DFT results

| Formula | Symmetry | Case | expt. | Method | Remark | Atomic volume [Å^3/atom] |
|---|---|---|---|---|---|---|
| Lu4Mn3O10 | I4/mmm | - | - | PBE+U | - | 11.9 |
| Pd$_{2}$Ga | P$\bar{6}$2m | - | Pd2Ga (Pnma): volume 14.54 Å³/atom (diffraction) | r2SCAN | - | 14.7 |
| Ti$_{2}$W$_{5}$ | Fmmm | uniaxial [100] strain of +1% | - | PET-OMAD-S (machine-learned potential) | - | 15.7 |
| 8H-silicon carbide | P6$_{3}$mc | uniaxial [1$\bar{1}$00] strain of +1% | unstrained SiC (8-layer polytype, P63mc): volume 10.34 Å³/atom (diffraction) | GFN1-xTB (tight binding) | - | 11.3 |
| InTaO$_{4}$ (indium tantalate) | Cmmm | +2% biaxial strain parallel to (100) | unstrained InTaO4 (P2/c): volume 11.98 Å³/atom (diffraction) | PBE | - | 13.2 |
| Ge3Si | P-6m2 | +1.5% uniaxial strain along [0001] | - | PBEsol | - | 22.4 |
| MnFeNi$_{6}$ | P4/mmm | - | - | PBE | - | 11.4 |
| TaSbO$_{5}$ | I4mm | - | - | PBE | - | 19.1 |
| fcc silver | - | uniaxial [110] strain of +1.2% | unstrained Ag (Fm-3m): volume 17.05 Å³/atom (293 K, diffraction) | PET-OMAD-S (machine-learned potential) | - | 16.7 |
| BaNbAsO$_{6}$ | P312 | - | - | MACE-MPA-0 (machine-learned potential) | - | 15.4 |
| Si7C4Ge3 | Cm | - | - | PBE+D3 | - | 14.2 |
| ordered Hf$_{0.25}$Zr$_{0.25}$Ti$_{0.5}$O$_{2}$ | C2/m | - | - | SevenNet-0 (machine-learned potential) | - | 10.4 |
| Au$_{4}$InAgSn$_{6}$ | P3m1 | - | - | PBEsol | - | 23.5 |
| AlBN2 | P-6m2 | at 2 GPa | - | r2SCAN+D3(BJ) | - | 11.5 |
| Te$_{2}$Ta$_{2}$Se$_{9}$ | Fdd2 | - | - | PBEsol | - | 26.6 |
| Cr$_{2}$Ti$_{4}$O$_{11}$ | C2/m | - | - | PBE+U | - | 12.0 |
| CaI2 | Pnnm | - | - | PET-OMAD-S (machine-learned potential) | - | 39.7 |
| LiCuVO$_{4}$ (lithium copper vanadate) | Imma | -4.5% biaxial strain parallel to (010) | unstrained LiCuVO4 (Imma): volume 10.26 Å³/atom (diffraction) | LDA | doubtful: the cell isn't fully relaxed | 9.1 |
| Mg$_{6}$ZnO$_{7}$ | C2/m | -1% biaxial strain parallel to (100) | - | rigid-ion Morse (force field) | - | 9.3 |
| Pb$_{2}$CdS$_{3}$ | P$\bar{3}$m1 | - | - | PBE | - | 24.7 |
| chalcopyrite BeGeP$_{2}$ | - | - | - | PBEsol | - | 17.4 |
| Sc3AlO6 | Cm | - | - | MACE-MPA-0 (machine-learned potential) | - | 11.5 |
| PdNi3Ge2Si2 | Pm | -1% biaxial strain in the (001) plane | - | PBE | - | 13.6 |
| TiTa$_{2}$Nb$_{3}$N$_{6}$ | P3m1 | -1.6% biaxial strain parallel to (0001) | - | r2SCAN | - | 10.4 |
| wurtzite indium nitride | P6$_{3}$mc | uniaxial [0001] strain of -1.5% | unstrained InN (P63mc): volume 15.39 Å³/atom (diffraction) | AM05 | - | 15.4 |
| TlTe (thallium monotelluride) | I4/mcm | - | volume 32.37 Å³/atom (diffraction) | r2SCAN | - | 33.6 |
| IrWO5 | Amm2 | - | - | vdW-DF | - | 13.7 |
| galena (PbS) | Fm-3m | - | volume 26.15 Å³/atom (diffraction) | SCAN | - | 26.3 |
| Ta$_{2}$O$_{5}$ (tantalum pentoxide) | Pmmn | at a pressure of 6 GPa | Ta2O5 (Pmmm) at ambient pressure: volume 12.73 Å³/atom (diffraction) | SevenNet-0 (machine-learned potential) | - | 13.8 |
| Sc$_{2}$TaVO$_{8}$ | I$\bar{4}$ | -1.5% biaxial strain parallel to (001) | - | r2SCAN+rVV10 | - | 10.4 |
| PbHfSi$_{3}$O$_{9}$ | P$\bar{6}$c2 | - | - | MACE-MPA-0 (machine-learned potential) | - | 14.2 |
| high tridymite (silica) | - | -3% biaxial strain parallel to (11$\bar{2}$0) | unstrained SiO2 (P63/mmc): volume 15.23 Å³/atom (diffraction) | PBE | - | 17.1 |